Within PBE0, Li₄GeCO₆ (C2) is found to have a computed electronic band gap of 7.07 eV.

Cs2TiCl6 (Fm-3m) was studied in hybrid DFT (HSE06), where its computed electronic band gap equals 3.61 eV. In experiments on Cs2TiCl6 (Fm-3m), the optical gap is 2.54 eV (film, optical absorption onset).